Within rVV10, Bi1 S3 Si1 in #162 is found to have an atomic volume of 25.0 Å3/atom.
Within LDA, ordered Hf0.5Ti0.5SiO4 in #119 is found to have an atomic volume of 10.0 Å3/atom.
Hf1 Ir2 Zn1 in #225 was studied in r²SCAN, where its atomic volume equals 15.4 Å3/atom.
As1 Na1 Sn1 in #156 was studied in GGA-PBEsol, where its atomic volume equals 27.1 Å3/atom.
Within LDA, tetragonal BaO2 in I4/mmm (+0.75% uniaxial strain along [110]) is found to have an atomic volume of 15.6 Å3/atom. In the lab, unstrained BaO2 (I4/mmm) shows a volume of 16.52 Å³/atom (diffraction).
Within OFR2, Ba2 Cr1 O5 S1 V1 in #107 (remark: not the ground state) is found to have an atomic volume of 13.6 Å3/atom.
Al1 Ga6 La1 in #123 was studied in HISS, where its atomic volume equals 20.0 Å3/atom.
Within r²SCAN, Cd1 O1 in #160 (-1% uniaxial strain along [0001]) is found to have an atomic volume of 16.3 Å3/atom. In the lab, unstrained Cd1 O1 (Fm-3m) shows a volume of 12.94 Å³/atom (diffraction).
Within vdW-DF3-opt1, Hg1 Pb1 Sn2 Te4 in #10 is found to have an atomic volume of 31.0 Å3/atom.
Y4N3 in Pm-3m was studied in optB88-vdW, where its atomic volume equals 16.7 Å3/atom.
Within r²SCAN, ordered In0.75Al0.25Bi in #215 is found to have an atomic volume of 36.9 Å3/atom.
O2 Se1 Y2 in #164 was studied in GGA-PBEsol, where its atomic volume equals 16.9 Å3/atom.
Within r2SCAN-L, Ag1 P2 Pd1 Sr2 in #187 is found to have an atomic volume of 22.8 Å3/atom.
Within WC, Ga1 Os1 in #221 is found to have an atomic volume of 13.8 Å3/atom.
Within r²SCAN, ordered Hf0.5Ti1.5N in #74 is found to have an atomic volume of 13.1 Å3/atom.
Within HSE, ordered Mg0.5Cd0.5HOCl in #156 is found to have an atomic volume of 14.4 Å3/atom.
Within GGA-PBEsol, Ce1 Cl6 Cs1 Li2 in #148 is found to have an atomic volume of 31.3 Å3/atom.
Mg3 N2 in #167 (at 16 GPa) was studied in GGA-PBEsol, where its atomic volume equals 10.7 Å3/atom.
C54 TiGe2 in Fddd (-1% biaxial strain in the (001) plane) was studied in optB86b-vdW, where its atomic volume equals 15.9 Å3/atom. As measured, unstrained TiGe2 (Fddd) has a volume of 15.97 Å³/atom (diffraction).
Within r²SCAN, Sc3GaN in Pm-3m is found to have an atomic volume of 16.8 Å3/atom.
Within MS-B86bl, C1 Si3 in #31 (-0.5% biaxial strain in the (100) plane) is found to have an atomic volume of 14.8 Å3/atom.
Within MACE-MPA-0 (machine-learned potential), Ag4 Au1 Sn1 in #12 is found to have an atomic volume of 18.9 Å3/atom.
Al4 O7 Sr1 in #15 was studied in GGA-PBEsol, where its atomic volume equals 13.1 Å3/atom. In experiments on Al4 O7 Sr1 (C2/c), the volume is 13.03 Å³/atom (diffraction).
Mo2 Ru4 Si5 Ti1 in #139 was studied in GGA-PBEsol, where its atomic volume equals 13.0 Å3/atom.